First-principles data

## cubic LiLaEuCd (F-43m)
r2SCAN results
calculated energy band gap: 0.00 eV

## monoclinic KLiS2O7 (C2)
HSE06 results
calculated minimum direct band gap: 7.66 eV

## cubic Mg7Rh (Im-3m)
r2SCAN results
V/N: 19.4 Å³/atom

## matlockite-type PbBrF
a fit to the RPA's screening (on r²SCAN's bands) results
range-separation parameter μ: 1.26 Å⁻¹

## orthorhombic Sc3Ti2GeSi2 (Cmcm)
PBE results
ΔH_f: -0.77 eV per atom

## Y2MnPd3Si4 (P-4m2)
r2SCAN results
ΔH_f: -0.90 eV per atom

## monoclinic CsBSe3 (Cc)
r²SCAN+rVV10 results
net magnetic moment μ: 0.00 Bohr magnetons per atom

## γ′-TaCo3
PBE results
volumetric mass density: 12.36 g/cm^3
cohesive energy per atom: 6.04 eV per atom
total DOS at the Fermi energy: 0.83 per eV per atom
observed: density = 12.25 g/cm³ (α, Cu3Au type, X-ray density, metastable phase, X-ray diffraction)

## triclinic LaSbF8 (P-1)
r2SCAN results
volumetric mass density: 3.24 g/cm^3
cohesive energy per atom: 4.59 eV per atom

## LaIn2 (Imma), no spin
r2SCAN results
volumetric mass density: 7.17 g/cm^3
cohesive energy per atom: 3.58 eV per atom
total DOS at the Fermi energy: 0.813 per eV per atom

## rhombohedral Li6BeON2 (R-3m)
HSE06 results
V/N: 8.8 Å³/atom

## alpha-PbO2-type TiO2
PBE results
ΔH_f: -3.02 eV per atom
observed: TiO2 (rutile, P42/mnm): formation enthalpy = -944 kJ/mol (298 K)

## KIn(CN2)2 (R-3m)
r2SCAN results
calculated energy band gap: 2.72 eV

## Li2MgGeO4 (Pmn21)
HSE06 results
calculated energy band gap: 5.85 eV
observed: band gap = 5.47 eV (orthorhombic Pmn2_1, powder, 300 K, diffuse reflectance spectroscopy)

## Ne2MoS2 (P3m1), start: HSE06
GW (G0W0@HSE06) results
calculated energy band gap: 2.50 eV

## monoclinic CaYON (P2_1/c)
PBE results
volumetric mass density: 4.51 g/cm^3
signed distance to the hull of all other phases (positive above): 77 meV/atom
cohesive energy per atom: 5.87 eV per atom

## tetragonal ScZrAsP (P4/mmm)
r2SCAN results
V/N: 19.4 Å³/atom

## hexagonal Hf2Re3Os (P6_3/mmc)
r2SCAN results
volumetric mass density: 18.08 g/cm^3
signed distance to the hull of all other phases (positive above): 42 meV/atom
cohesive energy per atom: 7.70 eV per atom
total DOS at the Fermi energy: 0.68 per eV per atom

## monoclinic LuWO4Cl (C2/m)
PBE results
V/N: 17.4 Å³/atom

## tetragonal LiFe2Cl5 (I4_1/amd)
r²SCAN+U results
net magnetic moment μ: 0.00 Bohr magnetons per atom

## rhombohedral KCrF6 (R-3)
r²SCAN+U results
ΔH_f: -2.61 eV per atom

## cubic MnCo4Al3 (Im-3m)
r²SCAN+rVV10 results
net magnetic moment μ: 0.53 Bohr magnetons per atom

## orthorhombic Li6PtS2 (Immm)
PBE results
ΔH_f: -0.96 eV per atom

## Ta2SiO7 (F222)
PBE results
V/N: 14.7 Å³/atom

## trigonal FeCoAl (P-3m1)
r2SCAN results
largest atom-resolved magnetic moment: 2.86 μ_B
μ_0M_s: 0.99 T

## monoclinic Ba2SnTeS2 (Cm)
r²SCAN+rVV10 results
volumetric mass density: 4.78 g/cm^3
signed distance to the hull of all other phases (positive above): 59 meV/atom
cohesive energy per atom: 4.43 eV per atom

## Tl2PdSnSe4 (I4/mcm)
r²SCAN+rVV10 results
net magnetic moment μ: 0.00 Bohr magnetons per atom

## hexagonal CsRbPt (P6_3/mmc)
PBE results
V/N: 38.2 Å³/atom

## monoclinic Cs2TlPb2 (C2/c)
PBE results
ΔH_f: -0.18 eV per atom

## Cs2AgAuCl6 (P21)
HSE06 results
calculated minimum direct band gap: 1.40 eV

## tetragonal PbIF (P4/nmm)
optB86b-vdW results
net magnetic moment μ: 0.00 Bohr magnetons per atom

## monoclinic Ca2FeGaO6 (P2_1/c)
PBE results
ΔH_f: -2.06 eV per atom